Crystal	Space group	Case	measured	Theory	Result
cubic W-Pt-Al compound W6PtAl	Pm-3	-	-	PBEsol	N(E) within ~0.2 eV of E_F 0.420 states/eV per atom
tetragonal BeZn3O4 (beryllium zinc oxide)	I-42m	-	-	PBE	computed E_g^dir 1.667 eV
monoclinic HfMo3N4 (hafnium molybdenum nitride)	C2/m	uniaxial strain ε = +1.2% along [100]	-	PBE	atomic volume 10.6 Å³ per atom
4H-germanium	P6_3/mmc	-	Ge (Fd-3m): volume = 22.63 Å³/atom (diffraction)	GFN1-xTB (tight binding)	atomic volume 24.4 Å³ per atom
cubic rubidium niobate	Pm-3m	-	-	PBEsol	density ρ 5.761 g cm⁻³; average nearest-neighbour interatomic distance 2.180 Å; a-axis length 4.026 Å; Rb-site bond length averaged over the 12 nearest neighbours 2.847 Å
orthorhombic K-Ag-Bi compound K2AgBi	Cmcm	-	-	PBE	computed band-gap energy 0.69 eV
ZrNbO4	P4/mmm	+1.6% uniaxial strain along [001]	-	LDA	N(E) within ~0.2 eV of E_F 0.755 states/eV per atom; total energy per atom referenced to zero strain 3.647 meV per atom; σ_uniaxial (tensile > 0) 7.091 GPa
WSSe	-	sheet, +2% biaxial strain in its plane	-	PBEsol	average nearest-neighbour interatomic distance 2.456 Å; thickness between the outermost atoms 3.196 Å; minimum first-shell coordination distance d_min of W 2.419 Å; longest W bond length in the first coordination shell 2.530 Å